Simulation summary

compound & space group & case & theory & remark & result & observed \\
\hline
Au2In3Sn & R3m & - & PBEsol & - & mean density of states in a window of roughly ±0.2 eV centred on EF 0.358 states/eV per atom & - \\
MnFe2Co & P3m1 & (11-20) surface, 7.3 Å film & PBE & doubtful & mean density of states in a window of roughly ±0.2 eV centred on EF 2.070 states/eV per atom & - \\
CrPtTe2(11-20) slab & P-3m1, #164 & t_film = 8.4 Å & PBEsol & - & mean density of states in a window of roughly ±0.2 eV centred on EF 0.723 states/eV per atom; largest atomic spin magnetic moment 3.031 μ_B & - \\
Nb2CN(11-20) slab & P-6m2, #187 & t_film = 7.4 Å & PBEsol & - & mean density of states in a window of roughly ±0.2 eV centred on EF 0.719 states/eV per atom & - \\
L10 NiFe & P4/mmm & - & LDA & - & mean density of states in a window of roughly ±0.2 eV centred on EF 0.721 states/eV per atom; average band velocity magnitude at EF 3.923 10⁵ m/s; electron spin polarization in an energy window around EF -19.26 %; largest atomic spin magnetic moment 2.398 μ_B & NiFe (alloy, Fm-3m): ordered moment 2.6 μB (for Fe, neutron diffuse scattering) \\
Mn4Se3Te & Amm2, #38 & - & PBE+D3(BJ) & - & mean density of states in a window of roughly ±0.2 eV centred on EF 0.560 states/eV per atom; electron spin polarization in an energy window around EF 42.64 %; largest atomic spin magnetic moment 1.560 μ_B & - \\
C40 NbSi2 & P6222 & (0001) surface, 10.9 Å film & revPBE & - & mean density of states in a window of roughly ±0.2 eV centred on EF 0.757 states/eV per atom & - \\
dhcp Au(0001) slab & - & t_film = 16.8 Å & PBE & - & mean density of states in a window of roughly ±0.2 eV centred on EF 0.303 states/eV per atom & - \\
IrNiGeSi & Pmc21 & (010) surface, 11.8 Å film & PBEsol & doubtful & mean density of states in a window of roughly ±0.2 eV centred on EF 0.338 states/eV per atom & - \\
W2Mo & Cmmm, #65 & - & r²SCAN & - & mean density of states in a window of roughly ±0.2 eV centred on EF 0.464 states/eV per atom & - \\
La2Al2I & P63/mmc, #194 & - & revPBE & - & mean density of states in a window of roughly ±0.2 eV centred on EF 0.402 states/eV per atom & - \\
anti-CdI2-type Ti2O & P-3m1, #164 & - & PBE & - & mean density of states in a window of roughly ±0.2 eV centred on EF 0.360 states/eV per atom & - \\
VSnS4 & C2/m, #12 & - & PBE+D3(BJ) & - & mean density of states in a window of roughly ±0.2 eV centred on EF 0.437 states/eV per atom; electron spin polarization in an energy window around EF 58.82 %; largest atomic spin magnetic moment 0.781 μ_B & - \\
CuO(101) slab & P42/mmc, #131 & t_film = 10.2 Å & RPBE & - & mean density of states in a window of roughly ±0.2 eV centred on EF 0.599 states/eV per atom & - \\
PdNiGeSi & Pmn21 & (010) surface, 17.1 Å film & PBE & - & mean density of states in a window of roughly ±0.2 eV centred on EF 0.419 states/eV per atom & - \\
CaCd3(111) slab & Pm-3m, #221 & t_film = 5.3 Å & PBEsol & doubtful & mean density of states in a window of roughly ±0.2 eV centred on EF 0.581 states/eV per atom & - \\